First-principles data

Formula; Space group; System; Theory; Remark; low-frequency dielectric constant; lab value
Mg2Cd2Se3S; No. 25; -; r2SCAN; -; 31.3; -
ordered K0.75Rb0.25Br; No. 65; fixed K3RbCl4 cell; PBEsol; -; 4.4; -
BaSr5O6; P-62m; -; r²SCAN+D3(BJ); -; 14.4; -
Ba2SrPbSe4; No. 10; (001) biaxial strain, ε = +1.5%; PBEsol; -; 21.7; -
scheelite-type YAsO4; -; -; PBEsol; -; 13.3; -
hexagonal ZnTiO3; -; (0001) biaxial strain, ε = +2.4%; PBEsol; -; 31.1; unstrained ZnTiO3 (ilmenite, R-3): static permittivity 19 (ceramic, microwave, 10 GHz)
CdZn2STeSe; No. 5; -; PBEsol; doubtful; 11.1; -
RbZnGaBr6; No. 149; -; PBEsol; -; 8.5; -
scheelite-type YVO4; No. 88; (100) biaxial strain, ε = -1%; PBEsol; -; 16.4; unstrained YVO4 (I41/amd): static permittivity 11.03 (polycrystal, microwave TE01δ resonator)
scheelite-type SrMoO4; No. 88; (100) biaxial strain, ε_∥ = +4.5%, ε_⊥ = 0; r2SCAN; -; 11.2; unstrained SrMoO4 (I41/a): static permittivity 9.49 (ceramic, microwave frequency)
Zn4SSe3; Cm; -1.5% biaxial strain in the (001) plane, other dimensions held; PBEsol; -; 9.6; -
KAl2NbO6; No. 146; -; r2SCAN; -; 12.9; -